DFT results

PBEsol+U+V (U and V by linear response) run on NiCo2O2(BO3) in #10, element: Co finished: highest PBEsol+U+V on-site magnetic moment = 2.59 Bohr magnetons
DFT-r2SCAN run on Ti4Au4N3 in #166 finished: total magnetic moment per atom = 0.00 μB per atom
DFT-r2SCAN run on Cs3OCl in #63 finished: E_f = -1.56 eV/atom
DFT-r2SCAN run on NbVO2 in #166, no spin finished: modulus of elasticity in shear = 156 GPa, E = 392 GPa
DFT-r2SCAN run on UO2Cl2 (uranyl chloride) in #62 finished: mean atomic volume = 21.6 A^3/atom [measured: volume = 20.99 Å³/atom (diffraction)]
r²SCAN+rVV10 run on Rb2CrCl4 (rubidium tetrachlorochromate(II)) in #14 finished: maximum atomic magnetic moment μ_max = 3.41 Bohr magnetons, saturation magnetisation μ_0M_s = 0.00 T, energy of the lowest non-ferromagnetic order relative to the ferromagnetic state = -2 meV per magnetic atom [measured: Rb2CrCl4 (K2NiF4 type, I4/mmm): ordered moment = 3.8 μB (for Cr, 4.3 K, neutron scattering); Rb2CrCl4 (phase not stated): saturation magnetisation = 0.227 T]
DFT-r2SCAN run on NaCo2O4H in #164 finished: calculated density = 5.08 g/cc, E_hull (compound itself excluded from the hull) = 2 meV atom⁻¹, cohesive energy (E_coh) = 4.44 eV/atom
r²SCAN+U run on Cs3YFe2O6 in #164 finished: E_f = -1.97 eV/atom
r²SCAN+rVV10 run on Au2AsS2 in #2 finished: total magnetic moment per atom = 0.00 μB per atom
DFT-r2SCAN run on CsFeSe2 in #5 finished: E_f = -0.86 eV/atom
r²SCAN+U run on LiMnCrO4 in #74 finished: calculated density = 4.30 g/cc, E_hull (compound itself excluded from the hull) = -44 meV atom⁻¹
DFT-r2SCAN run on K2CuF5 in #62 finished: mean atomic volume = 14.3 A^3/atom